Calculated properties

Compound	Symmetry	Theory	Result	measured
In$_{6}$NP$_{4}$As	#156	r2SCAN50	calculated band gap E$_{g}$ 1.96 eV	-
α-PbO2-type SnO$_{2}$	-	HSE06	calculated minimum direct band gap 3.158 eV	SnO2 (Pbcn): band gap 3.74 eV (film, optical transmission)